First-principles data

Hf3MnNi12 (P4/mmm) | r2SCAN meta-GGA | states at the Fermi level: 0.28 per eV per atom
Ca2 Li1 N4 Np1 (I4/mmm) | r2SCAN shifted to the HSE06 gap | refractive index at long wavelengths: 2.91 | electronic permittivity: 8.47 | refractive index at 589 nm: 3.11 | birefringence at long wavelengths: 0.451 | birefringence at 589 nm: 0.467 | onset of direct absorption at 1 per μm: 1.56 eV
C₁₈H₃₀N₈NiO₁₀ (P1̄) | r2SCAN+rVV10 shifted to the HSE06 gap | onset of direct absorption at 1 per μm: 3.74 eV | calculated onset above band gap: 0.13 eV | onset of direct absorption at 10 per μm: 3.77 eV | direct absorption at 589 nm: 0.00 per μm | efficiency of an ideal solar cell 0.5 μm thick by direct absorption: 0.5 %
La1 Mg1 Pd1 Si2 (I4̄m2) | r2SCAN meta-GGA | colour CIELAB (L*): 73 | colour CIELAB (a*): -1 | colour CIELAB (b*): 0.00 | colour CIELAB (C*): 1
La2Ru2CP2 (C2/m) | r2SCAN meta-GGA | permittivity at 633 nm (ε1): 2.2 | permittivity at 633 nm (ε2): 18
C₆H₆BIO₂ (P1̄) | r2SCAN+rVV10 | electrons per atom (filled shells, C 2p): 2.9 | band centre from the valence band top (filled shells, C 2p): -4.34 eV | electrons per atom (filled shells, H 1s): 0.6 | band centre from the valence band top (filled shells, H 1s): -6.07 eV | electrons per atom (filled shells, B 2p): 1.3 | band centre from the valence band top (filled shells, B 2p): -5.48 eV
Ce1 Pd1 Zn1 (P6̄2m) | r2SCAN meta-GGA | states at the Fermi level per eV per atom of its element (Ce 5d): 0.96 | states at the Fermi level per eV per atom of its element (Ce 4f): 1.29 | states at the Fermi level per eV per atom of its element (Pd 4d): 0.11 | states at the Fermi level per eV per atom of its element (Zn 3d): 0.008
As1 Cu1 Ga2 Se2 (I4̄m2) | r2SCAN meta-GGA | elastic constant (C11): 128 GPa | elastic constant (C12): 28.8 GPa | elastic constant (C13): 54.3 GPa | elastic constant (C33): 101 GPa | elastic constant (C44): 46.9 GPa | elastic constant (C66): 23.8 GPa
Ca3 P2 Pd7 (Cmmm) | HSE06 hybrid DFT | calculated band gap: 0.00 eV
Cu3 Ga4 La2 Ni1 (P4̄m2) | r2SCAN meta-GGA (remark: metallic, and in good metals electrons carry most of the heat) | bulk over shear modulus: 4.16 | longitudinal sound speed: 4.12 km/s | transverse sound speed: 1.76 km/s | mean sound speed: 1.99 km/s | Debye temperature: 225 K | minimum lattice thermal conductivity: 0.62 W/(m K)
Mn1 Rh3 Y2 (R3̄m) | r2SCAN meta-GGA | formation energy: -0.73 eV per atom
CsNaP3 (Fmmm) | HSE06 hybrid DFT | calculated least direct gap: 1.13 eV | calculated band gap with spin-orbit coupling: 0.57 eV
Ba1 O8 P2 Y1 (C2/m) | HSE06 hybrid DFT | sizes of the largest moments within atomic spheres (O): 0.35 μB
Ba3In4Sn4 (Immm) | r2SCAN meta-GGA | reflectance (450 nm): 60 % | reflectance (550 nm): 54 % | reflectance (633 nm): 57 % | reflectance (650 nm): 57 %
Au1 Cl8 Hg2 Rb1 (P1̄) | r2SCAN+rVV10 | field gradient Vzz (Rb): -6.35 ×10²¹ V/m² | field gradient's asymmetry (Rb): 0.37 | quadrupole coupling size (Rb): 20.5 MHz | highest NQR line (Rb): 10.5 MHz
S2 Sn1 Sr2 Te2 (P2₁/m), tin-119 Mössbauer spectra | r2SCAN+rVV10 | isomer shift against CaSnO3 or SnO2 (Sn): 1.56 mm/s | quadrupole splitting (Sn): -0.45 mm/s | field gradient Vzz (Sn): 5.28 ×10²¹ V/m² | field gradient's asymmetry (Sn): 0.36
Ca2TiO4 (I4/mmm) | r2SCAN shifted to the HSE06 gap | refractive index at long wavelengths: 2.06 | electronic permittivity: 4.25 | refractive index at 589 nm: 2.12 | birefringence at long wavelengths: 0.042 | birefringence at 589 nm: 0.045 | Abbe number: 24
titanium mononitride (TiN) (P6₃/mmc) | r2SCAN meta-GGA | volume: 11.1 Å³ per atom; vs experimental value: TiN (Fm-3m): volume 9.49 Å³/atom (diffraction)
Al7 Co2 Mg3 (C2/c) | r2SCAN meta-GGA | volume: 16.7 Å³ per atom
Am1 Na6 O6 (R3̄) | r2SCAN meta-GGA | magnetic moment: 0.00 μB per atom
Ca1 N4 W1 Zn2 (Pmn2₁) | r2SCAN meta-GGA | bulk modulus: 131 GPa
Fr2BiInI6 (Fm-3m) | r2SCAN+rVV10 | formation energy: -1.02 eV per atom
Ge1 Ni7 Pt4 (Cm) | r2SCAN meta-GGA | mean Bader basin volume (Ni): 10.4 Å³ | mean Bader basin volume (Pt): 16.5 Å³ | mean Bader basin volume (Ge): 12.3 Å³
tantalum diantimonide (TaSb₂) (I4/mcm) | r2SCAN meta-GGA | formation energy: -0.06 eV per atom
Pd8GeBi2 (Immm) | r2SCAN meta-GGA | electrons per atom (filled shells, Bi 6s): 1.7 | band centre from the Fermi level (filled shells, Bi 6s): -11.56 eV | electrons per atom (filled shells, Bi 6p): 3.1 | band centre from the Fermi level (filled shells, Bi 6p): -4.12 eV
In2 O7 P2 (P2₁/c) | r2SCAN meta-GGA | distance to the next valence band: 0.00 eV
K2 O3 Pu1 (C2/m) | r2SCAN meta-GGA | nearest neighbours (Pu–O): 2.27 Å | nearest neighbours (K–O): 2.60 Å
Cu2 S1 Se2 Zr1 (C2/m) | r2SCAN meta-GGA | electron density of states mass: 0.90 m_e | effective density of conduction states at 300 K: 2.1e+19 per cm³ | distance to the next conduction band: 0.52 eV | hole mass: 0.67 m_e | hole density of states mass: 0.80 m_e | effective density of valence states at 300 K: 1.8e+19 per cm³
cerium metal (Ce) (Cmcm) | r2SCAN meta-GGA | unscreened plasma energy of free electrons: 4.65 eV | least unscreened plasma energy over polarisations: 4.33 eV | lowest plasmon: 11.31 eV | plasmonic quality −ε1/ε2 at 633 nm: 0.36 | sunlight absorbed by an opaque piece: 28 % | daylight through a 10 nm film: 12 %
Bi1 Ca1 Sn2 (P4/mmm) | r2SCAN+rVV10 | resistivity times mean free path along worst axis: 11.7 ×10⁻¹⁶ Ω m²
Rh3 Sc2 Zr2 (R3̄m) | r2SCAN meta-GGA | wavelength (dip in reflectance): 470 nm | reflectance (dip in reflectance): 38 %
RbCaFe4As4 (P4/mmm) | r2SCAN meta-GGA | elastic constant (C11): 94.0 GPa | elastic constant (C12): 31.2 GPa | elastic constant (C13): 30.4 GPa | elastic constant (C33): 61.5 GPa | elastic constant (C44): 17.7 GPa | elastic constant (C66): 36.6 GPa